| Compound | Symmetry | System | Functional | Result | expt. |
|---|---|---|---|---|---|
| Cd2SSe | R3m | biaxially strained by +1% in the (0001) plane | DFT (PBE) | strain normal to the (0001) plane -0.828 % | - |
| CaF2 | Fm-3m | - | DFT (PBEsol) | volume 13.2 Å³/atom | volume = 13.59 Å³/atom (diffraction) |
| Ga2PAs | P-4m2 | - | DFT (PBEsol) | bulk modulus 77 GPa | - |
| t-Te | - | uniaxially strained by +2% along [1-100] | PBE+D3(BJ) | lattice constant a 4.370 Å; lattice constant c 5.938 Å; density 6.553 g/cm³; mean distance to the nearest neighbour 2.911 Å; shortest distance from Te to its first shell of neighbours 2.909 Å; longest distance from Te to its first shell of neighbours 2.915 Å | unstrained Te (metallic, P3121): density = 6.25 g/cm³ (293 K); unstrained Te (α (γSe type), P3121): a = 4.457, c = 5.926 Å (298 K) |